Simulation summary

Q: What does HSE06 give for SrCdO2 [R-3m]?
A: The calculated energy gap is 3.2 eV.

Task: estimate the HSE06 result for Cu3PSeS3 [#31].
Answer: calculated minimum vertical gap between the valence and conduction bands 2.15 eV and density ρ 4.49 g/cc

Task: estimate the r²SCAN result for Ti6TlSb [Pm-3].
Answer: E_form -0.3 eV atom⁻¹

Task: estimate the r2SCAN+U+rVV10 result for TlMnCrI6 [#163].
Answer: site magnetic moment (max.) 4.61 μB, net magnetization 0.29 T and min(E_non-FM) − E_FM 22.1 meV per magnetic atom

Q: What does HSE06 give for TiP2Se3S3 [P-3]?
A: The calculated energy gap is 2.0 eV.

Q: What does r²SCAN give for RhBC3N3 [C2/m] (no spin)?
A: The volume is 12 Å³ per atom.

Task: estimate the r2SCAN+U result for Cs2LiMoF5 [#123].
Answer: calculated energy gap 2.7 eV

Task: estimate the HSE06 result for RhNbI7 [#12].
Answer: calculated energy gap 0.9 eV

Task: estimate the r²SCAN result for Gd5Ge3C [#193].
Answer: magnetic moment per atom 0.0 μB/atom

Q: What does r²SCAN give for LaMnNiGe2 [#119]?
A: The volume is 18 Å³ per atom.

Task: estimate the r2SCAN+D4 result for CNCl (cyanogen chloride) [#59].
Answer: E_form 0.3 eV atom⁻¹

Task: estimate the PBE force theorem, Monte Carlo result for Tl2MnPdF6 [#123] (transition: Néel).
Answer: antiferromagnetic ordering temperature T_N (force theorem) 551 K

Task: estimate the r2SCAN+D3 result for BiO2 (bismuth dioxide) [#15].
Answer: magnetic moment per atom 0.0 μB/atom

Q: What does r2SCAN+D4 give for Pt2C2O2Cl3 [#8]?
A: The magnetic moment per atom is 0.0 μB/atom.

Q: What does r2SCAN+U give for Ba4Fe3O10 [#12]?
A: The magnetic moment per atom is 0.0 μB/atom.

Q: What does HSEsol give for CsPbBr3 (cesium lead bromide) [#186]?
A: The calculated energy gap is 3.7 eV.

Q: What does PBEsol give for CuAl2-type iron digermanide?
A: The E_form is -0.2 eV atom⁻¹.

Task: estimate the r²SCAN result for Cs2NaLaAs2 [P3m1].
Answer: E_form -0.8 eV atom⁻¹

Task: estimate the r2SCAN+U result for Cs2MnVF6 [#225].
Answer: bulk modulus K 71 GPa

Task: estimate the r²SCAN result for K5Nb(CN)8 [#82].
Answer: volume 17 Å³ per atom
When it is measured, the volume is 17.67 Å³/atom (diffraction).

Q: What does PBE give for Lu4S3Cl6 [#1]?
A: The density ρ is 4.27 g/cc, the energy above the convex hull of competing phases is 26 meV per atom and the cohesive energy is 4.82 eV atom⁻¹.

Task: estimate the HSE06 result for TlY2Cl7 [#8].
Answer: volume 31 Å³ per atom

Task: estimate the r²SCAN result for LiFe5O8 [P1].
Answer: magnetic moment per atom 0.0 μB/atom
Measurements on Li0.5Fe2.5O4 (alloy, spinel) find a saturation moment per atom of 0.371 μB (extrapolated to 0 K).

Q: What does r²SCAN give for CsTlAg2Te2 [#164]?
A: The ε_elec from r2SCAN is 8.79.

Q: What does r²SCAN give for K3AlZrBr10 [#160]?
A: The density ρ is 2.75 g/cc, the energy above the convex hull of competing phases is 26 meV per atom and the cohesive energy is 3.39 eV atom⁻¹.

Q: What does r²SCAN give for Pt3Ga5Sn [P3m1]?
A: The E_form is -0.6 eV atom⁻¹.

Task: estimate the r²SCAN result for NiMnSnS4 [#10].
Answer: E_form -0.6 eV atom⁻¹

Task: estimate the r²SCAN result for Re2OsRh2Al4 [#139].
Answer: magnetic moment per atom 0.0 μB/atom

Q: What does r²SCAN give for KEuPdO3 [#12] (remark: the magnetic order is undecided)?
A: The site magnetic moment (max.) is 6.05 μB, the net magnetization is 0.77 T and the min(E_non-FM) − E_FM is 0.0 meV per magnetic atom.

Q: What does r2SCAN+D4 give for P2NCl7 [#12]?
A: The calculated energy gap is 2.2 eV.

Task: estimate the r²SCAN result for Cs2Ge5 [#194].
Answer: volume 39 Å³ per atom

Task: estimate the r²SCAN result for Lu2PdZn [Fm-3m].
Answer: density ρ 10.66 g/cc, cohesive energy 4.21 eV atom⁻¹ and density of states at the Fermi level 0.47 per eV per atom